Simulation summary

Formula; Symmetry; Case; Method; Remark; Result; experiment
Th2BiN2; I4/mmm; at 4 GPa; PET-OMat-S (machine-learned potential); without LO-TO splitting; highest phonon wavenumber at q = 0 (without LO–TO splitting) 559 1/cm; -
ZrSi3O8; P3; on the lattice of TiSi3O8; DFT-PBE; -; calculated electronic band gap 5.21 eV; -
Ti4C3N; R-3m; under biaxial strain of -0.75% in the (0001) plane; AM05; -; "average DOS within approximately ±0.2 eV of the Fermi level 0.211 states/eV per atom; strain energy 2.204 meV/atom; average in-plane normal stress (+ tensile, − compressive) -4.667 GPa"; -
ordered Al0.75In0.25Sb; P-43m; -; hybrid DFT (HSE06); -; calculated electronic band gap 1.45 eV; -
ZnSnSSe; P3m1; -; DFT (LDA); -; average volume per atom 23.8 A^3/atom; -
MoTeBr; F-43m; -; HSE06@PBE; -; calculated electronic band gap 1.21 eV; -
tetragonal Fe2As; P4/nmm; -; DFT (r2SCAN); -; "average DOS within approximately ±0.2 eV of the Fermi level 0.663 states/eV per atom; DOS spin polarization near EF -34.34 %; maximum local spin moment 2.836 Bohr magnetons"; ordered moment = 1.28 μB (Cu2Sb type, for Fe, site M(I))
ordered Ga0.625Al0.375N; Cm; uniaxial [001] strain of +2%; DFT-PBEsol; -; "cell parameter a 10.30 Å; unit-cell parameter b 6.282 Å; lattice constant c 7.637 Å; calculated density 5.052 g/cc; average distance from each atom to its closest neighbor 1.918 Å; shortest Ga–X distance (X in the first shell) 1.932 Å"; -
ZrSn3S8; R-3m; -; PET-OMat-S+D3(BJ) (machine-learned potential); without LO-TO splitting; highest phonon wavenumber at q = 0 (without LO–TO splitting) 323 1/cm; -
h-BN; P63/mmc; -3% biaxial strain in the (0001) plane; PBE+rVV10L; -; average volume per atom 8.8 A^3/atom; unstrained BN (P63/mmc): volume = 9.04 Å³/atom (diffraction)
TaWAl6; P4/mmm; -; DFT-PBE; -; average DOS within approximately ±0.2 eV of the Fermi level 0.430 states/eV per atom; -
wurtzite SiC; -; input structure: wurtzite (B4); DFT-PBEsol; -; "isotropic aggregate VS 7.580 km/s; Debye temperature derived from elastic moduli 1140 K"; "SiC (3C, F-43m): Debye temperature = 1200 K (quoted as acoustic-phonon Debye temperature, approximate); SiC (phase not stated): transverse speed of sound = 7640 m/s (ceramic, density 3.1 g/cm3, acoustic microscopy pulse echo)"
Ag3Cu3Sn2; P-6m2; -; LAK; doubtful: it includes the strain energy of another functional's geometry; formation energy per atom 0.20 eV per atom; -
HfTiNb2Si4; Pm; under biaxial strain of +0.75% in the (100) plane; PET-OMAD-S (machine-learned potential); -; "strain energy 1.845 meV/atom; average in-plane normal stress (+ tensile, − compressive) 2.509 GPa"; -
CuIn; Imma; -; DFT-PBEsol; -; average volume per atom 17.2 A^3/atom; -
S; P3221; under biaxial strain of +1.5% in the (0001) plane; PET-OMAD-S+D3(BJ) (machine-learned potential); -; lowest zone-center optical phonon frequency (negative if imaginary) 38.50 1/cm; -
Cs2YAgF6; Fm-3m; under biaxial strain of +1.5% in the (110) plane; WC; doubtful; harmonic average of the effective mass of holes over crystal directions 2.250 m_0; -
Bi2Se3; Pnma; under biaxial strain of -3% in the (010) plane; PBE+D3(BJ); -; "strain energy 10.99 meV/atom; average in-plane normal stress (+ tensile, − compressive) -2.167 GPa"; -
CoVN2; R-3m; -; DFT-PBE; -; "calculated density 6.733 g/cc; average distance from each atom to its closest neighbor 2.036 Å; cell parameter a 2.926 Å; lattice constant c 13.76 Å; Co-site bond length averaged over the 6 nearest neighbours 2.031 Å"; -
BaCaHfZrO6; I-4; under biaxial strain of -1% in the (100) plane; MACE-MPA-0 (machine-learned potential); -; "strain energy 2.850 meV/atom; average in-plane normal stress (+ tensile, − compressive) -3.258 GPa"; -
ordered InTe0.5S0.5; Ima2; uniaxial ε_[100] = +2%, ε⊥ = 0; MACE-MPA-0 (machine-learned potential); doubtful: it relaxed to a cell whose proportions differ from the given one's by over 8%; "strain energy 2.119 meV/atom; stress along the uniaxial loading direction (positive for tension) 1.040 GPa"; -
EuSrAsI; R3m; -; PET-OMat-S (machine-learned potential); -; average volume per atom 35.2 A^3/atom; -
Sc2Mo2MnGe3; Ibam; -; DFT-PBE; -; maximum local spin moment 2.520 Bohr magnetons; -
LaCuZn; Imm2; -; PET-OMat-S (machine-learned potential); -; lowest zone-center optical phonon frequency (negative if imaginary) 50.61 1/cm; -